- Al1 O4 P1 in Cmcm, No. 63, Sn dopant on a P site, 1 in 8: HSE06 computed largest gap near E<sub>F</sub> 4.841 eV, computed E<sub>LUMO</sub> − E<sub>HOMO</sub> 0.321 eV, total magnetization of the cell 1 Bohr magnetons, largest atomic spin magnetic moment 0.369 Bohr magnetons; vs observed: undoped Al1 O4 P1 (phase not stated): optical gap 8.1 eV
- Ba2 O3 Zn1 in C2/c, No. 15, C dopant on an O site (site 1 of 4), 1 in 12: HSE12s computed largest gap near E<sub>F</sub> 1.918 eV, computed E<sub>LUMO</sub> − E<sub>HOMO</sub> 1.918 eV, total magnetization of the cell 2 Bohr magnetons, largest atomic spin magnetic moment 1.078 Bohr magnetons
- triclinic BiTaO<sub>4</sub>: WC computed largest gap near E<sub>F</sub> 2.916 eV, computed E<sub>LUMO</sub> − E<sub>HOMO</sub> 2.916 eV; vs observed: band gap 2.77 eV (powder, UV-visible diffuse reflectance)
- Cd8S4SeTe3 in P1, neutral S vacancy (site 1 of 4), 32-atom cell: HSE06 computed largest gap near E<sub>F</sub> 1.238 eV, computed E<sub>LUMO</sub> − E<sub>HOMO</sub> 1.238 eV
- perovskite CaTiO<sub>3</sub> in Pnma, No. 62: LDA computed largest gap near E<sub>F</sub> 2.324 eV, computed E<sub>LUMO</sub> − E<sub>HOMO</sub> 2.324 eV; vs observed: band gap 3.51 eV (powder, 295 K, UV-vis)
- KNbO3 in Pm, La substituting for K, 1 in 6: HSE06 computed largest gap near E<sub>F</sub> 3.100 eV, computed E<sub>LUMO</sub> − E<sub>HOMO</sub> 0.000 eV
- AgHgSI in P212121, Te substituting for I, 1 in 8: optPBE-vdW computed largest gap near E<sub>F</sub> 1.035 eV, computed E<sub>LUMO</sub> − E<sub>HOMO</sub> 0.000 eV
- rhombohedral ScCuO<sub>2</sub>, Ta dopant on a Cu site, 1 in 7: B1WC computed largest gap near E<sub>F</sub> 1.512 eV, computed E<sub>LUMO</sub> − E<sub>HOMO</sub> 1.512 eV, total magnetization of the cell 2 Bohr magnetons, largest atomic spin magnetic moment 1.003 Bohr magnetons; vs observed: undoped ScCuO2 (3-layer polytype, R-3m): optical gap 3.88 eV (powder, UV-vis absorption spectra)
- Ge1 S2 in I-42d, No. 122, I dopant on a S site, 1 in 20: HSE06 computed largest gap near E<sub>F</sub> 1.444 eV, computed E<sub>LUMO</sub> − E<sub>HOMO</sub> 1.180 eV, total magnetization of the cell 1 Bohr magnetons, largest atomic spin magnetic moment 0.226 Bohr magnetons; vs observed: undoped Ge1 S2 (phase not stated): band gap 3.4 eV
- defect antifluorite Li<sub>6</sub>CoO<sub>4</sub>: WC computed largest gap near E<sub>F</sub> 0.625 eV, computed E<sub>LUMO</sub> − E<sub>HOMO</sub> 0.625 eV
- Lu2 O7 Si2 in C2/m, No. 12, Ag dopant on a Lu site, 1 in 6: HSE06 computed largest gap near E<sub>F</sub> 4.142 eV, computed E<sub>LUMO</sub> − E<sub>HOMO</sub> 2.075 eV, total magnetization of the cell 2 Bohr magnetons, largest atomic spin magnetic moment 0.871 Bohr magnetons; vs observed: undoped Lu2 O7 Si2 (C2/m): optical gap 7.15 eV (10 K, exciton peak in synchrotron VUV luminescence excitation)
- As4 K7 Nb1 in Pmn2<sub>1</sub>, No. 31, neutral K vacancy defect (9-fold site), 24-atom cell: HSE06 computed largest gap near E<sub>F</sub> 1.280 eV, computed E<sub>LUMO</sub> − E<sub>HOMO</sub> 0.250 eV, total magnetization of the cell 1 Bohr magnetons, largest atomic spin magnetic moment 0.199 Bohr magnetons; vs observed: undoped As4 K7 Nb1 (Pmn21): band gap 1.8 eV
- Ge4 O9 Sn1 in C2, No. 5: HSE06 computed largest gap near E<sub>F</sub> 4.631 eV, computed E<sub>LUMO</sub> − E<sub>HOMO</sub> 4.631 eV
- InGa3Se4, neutral Ga vacancy (site 1 of 3) in a sheet, 32-atom cell: HSE06 (remark: doubtful: the moment doesn't fit the electron count, so bands are partly filled on this k-mesh) computed largest gap near E<sub>F</sub> 1.773 eV, computed E<sub>LUMO</sub> − E<sub>HOMO</sub> 0.000 eV, total magnetization of the cell 0.500 Bohr magnetons, largest atomic spin magnetic moment 0.021 Bohr magnetons
- beta-MoSi<sub>2</sub>, Cu dopant on a Si site, 1 in 18: HSE06 computed largest gap near E<sub>F</sub> 0.308 eV, computed E<sub>LUMO</sub> − E<sub>HOMO</sub> 0.000 eV
- Cu2MnSiS4 in Pmn21, Sb substituting for S (site 2 of 3), 1 in 16: LDA computed largest gap near E<sub>F</sub> 0.229 eV, computed E<sub>LUMO</sub> − E<sub>HOMO</sub> 0.000 eV